trigonal ordered Sn1.5Ge0.5C (space group P3m1), under an applied pressure of 8 GPa; DFT (PBEsol); ΔV/V_0 -8.245 %
Li2TaOsO6 (space group R3), +2.4% biaxial strain in the (0001) plane; DFT (PBE); magnetization M 0.26 Bohr magnetons per atom
orthorhombic W2In2BC (space group Amm2); DFT (PBEsol); DOS near E_F (about ±0.2 eV) 0.470 states/eV per atom
monoclinic Sn3SeTe2 (space group C2/m), -1.6% [010] uniaxial strain; mBJ; theoretical band gap 0.00 eV
trigonal ordered AuGaSe1.5Te0.5 (space group P3m1); PBE+D3(BJ); E_f -0.07 eV atom⁻¹
tetragonal CdCuO2 (space group P-4m2); DFT (PBE); mean atomic volume 12.2 Å3/atom
tetragonal hafnium(IV) silicate (HfSiO4) (space group I41md); PBEsol+U; harmonic mean of the directional hole effective masses 1.758 mₑ
rutile titanium(IV) oxide, biaxially strained by -1% in the (001) plane; r2SCAN meta-GGA; lowest optical phonon frequency at Γ (imaginary shown as negative) 84.09 cm⁻¹; one-third of the trace of the high-frequency dielectric tensor 7.036; orientationally averaged refractive index in the long-wavelength limit 2.653; birefringence (n_e − n_o) 0.201 [measured: unstrained TiO2 (P42/mnm): electronic permittivity 6.34 (average over crystal directions); unstrained TiO2 (rutile, P42/mnm): refractive index 2.616 (at 589 nm, lower of two principal indices), size of the birefringence 0.287 (mean value)]
orthorhombic silicon(IV) oxide (SiO2) (space group C2221); CHGNet 0.3.0 (machine-learned potential); mean atomic volume 16.0 Å3/atom [measured: volume 15.08 Å³/atom (diffraction)]
monoclinic indium(II) sulfide (InS) (space group C2/m), same cell size and shape as InSe; PBE+D3(BJ); theoretical min. direct gap 1.385 eV [measured: unstrained InS (orthorhombic, Pnnm): smallest direct gap 2.58 eV (single crystal, 10 K, optical absorption)]
trigonal Al5InSb6 (space group P31m), biaxially strained by +2% in the (0001) plane; DFT-LDA; lowest optical phonon frequency at Γ (imaginary shown as negative) 41.24 cm⁻¹
trigonal ordered CdSe0.5Te0.5 (space group P3m1), biaxially strained by +2.4% in the (0001) plane; bond-order (force field); mean atomic volume 31.6 Å3/atom
platinum(IV) selenide (PtSe2), atomically thin sheet; DFT (PBE); mean nearest-neighbour (NN) spacing 2.528 Å; distance between the outermost atomic planes 2.617 Å; cell length a 3.747 Å; ⟨d⟩ from the Pt site to its 6 NNs 2.528 Å
zincblende cadmium monosulfide, sheared by +1.5% between the [001] and [110] axes; SevenNet-0 (machine-learned potential); ΔE vs. the undeformed cell 0.330 meV/atom; τ 0.278 GPa
rocksalt zirconium(IV) carbide; PET-OMat-S (machine-learned potential); mean atomic volume 13.1 Å3/atom [measured: volume 12.98 Å³/atom (298 K, diffraction)]
NbO2 (space group P42/mnm), on the lattice of VO2; revTPSS; DOS near E_F (about ±0.2 eV) 0.489 states/eV per atom
monoclinic Ti2NbVO8 (space group Cm); r2SCAN meta-GGA; theoretical band gap 0.00 eV
orthorhombic ordered Sn0.5Ge0.25Si0.25 (space group Pmm2), biaxially strained by -2% in the (001) plane; PET-OMat-S (machine-learned potential); ΔE vs. the undeformed cell 5.619 meV/atom; mean in-plane stress σ_∥ (positive = tensile) -1.552 GPa
orthorhombic Sr2TiSnO6 (space group Pmm2); DFT (PBEsol); mean atomic volume 12.7 Å3/atom
ZrTiO4 (space group P-421m); DFT (PBE); harmonic mean of the directional hole effective masses 2.570 mₑ
pyrochlore-type scandium pyrosilicate, under an applied pressure of 6 GPa; HSE03; theoretical band gap 5.51 eV
tetragonal Ti2Fe4SnC (space group P4/mmm), biaxially strained by -3.6% in the (100) plane; DFT (PBE); DOS(E_F) 0.118 states/eV per atom
hexagonal YTaSe4 (space group P-6m2); r2SCAN+D3(BJ); ρ_calc 6.527 g/cm^3; mean nearest-neighbour (NN) spacing 2.724 Å; cell length a 3.586 Å; lattice constant c 13.38 Å; ⟨d⟩ from the Y site to its 6 NNs 2.817 Å
rhombohedral Y2Sc3N5 (space group R-3m), -2% [0001] uniaxial strain; PET-OMAD-S (machine-learned potential); ΔE vs. the undeformed cell 5.457 meV/atom; uniaxial stress (tension positive) -6.884 GPa
tetragonal lead(II) zirconate (PbZrO3) (space group P4mm), biaxially strained by -1.5% in the (001) plane; PET-MAD-S 1.6 (machine-learned potential); ΔE vs. the undeformed cell 4.683 meV/atom; mean in-plane stress σ_∥ (positive = tensile) -3.440 GPa
cubic titanium(IV) carbide (TiC) (space group Fm-3m), same cell size and shape as VC; r2SCAN meta-GGA (remark: without LO-TO splitting); maximum zone-center phonon frequency (no LO-TO splitting) 640 cm⁻¹
B2 RuAl (space group Pm-3m); DFT (PBE); ρ_calc 7.853 g/cm^3; mean nearest-neighbour (NN) spacing 2.601 Å; cell length a 3.003 Å; ⟨d⟩ from the Al site to its 8 NNs 2.601 Å [measured: density 7.95 g/cm³ (B2), a = 2.992 Å (quoted from Fleischer et al.)]
rhombohedral RbBe2BO3F2 (space group R32); DFT (PBEsol); harmonic mean of the directional hole effective masses 2.511 mₑ
dhcp palladium (space group P63/mmc), biaxially strained by +3% in the (0001) plane; revPBE+SOC; DOS near E_F (about ±0.2 eV) 2.226 states/eV per atom
CrO3 (space group Ama2), +2% uniaxial strain along [100]; r2SCAN+D3(BJ) (remark: doubtful); theoretical band gap 2.01 eV [measured: unstrained CrO3 (Ama2): optical gap 2.0 eV (crystalline)]
HfAu2 (space group I4/mmm); PET-OMAD-S (machine-learned potential); mean atomic volume 17.9 Å3/atom
1T-hafnium(IV) selenide (space group P-3m1); PBE+D3(BJ); C33 47.57 GPa; C44 14.62 GPa; VRH Poisson's ratio 0.204